Calculated properties

Crystal	Symmetry	System	Method	Remark	Atomic volume [Å³ per atom]	experiment
SrLu2S2H4	I4/mmm, No. 139	-	r2SCAN+D3(BJ)-ATM	-	14.4	-
barium aluminum tantalate (Ba2AlTaO6)	Fm-3m, No. 225	at 4 GPa	r2SCAN+D3(BJ)-ATM	-	12.3	-
ordered Zn0.25Cd0.75As2	P-3m1, No. 164	-	r²SCAN	-	21.3	-
Mg2WRh3	P4/mmm, No. 123	-	SOGGA	-	14.5	-
Ag2HgGeS4	I-42m	-	HSE06	-	23.3	-
PtGeSi	F-43m, No. 216	-	HSE06	-	16.9	-
lautite (CuAsS)	Pnma	-	PBEsol	-	18.9	volume = 19.35 Å³/atom (298 K, diffraction)
Sn2SiC	P3m1	-	mBEEF	-	21.5	-
ZnAgGaSe2S	P1	-	PET-OMat-S (machine-learned potential)	-	23.9	-
PbFe2S4	I4/m, No. 87	-	SevenNet-l3i5 (machine-learned potential)	doubtful: it relaxed to a cell whose proportions differ from the given one's by over 8%	20.6	-
V3Mo2	R-3m, No. 166	-	r2SCAN+SOC	-	14.1	-
K2Li2ZrSe4	C2/m, No. 12	-	HSE12	-	24.4	-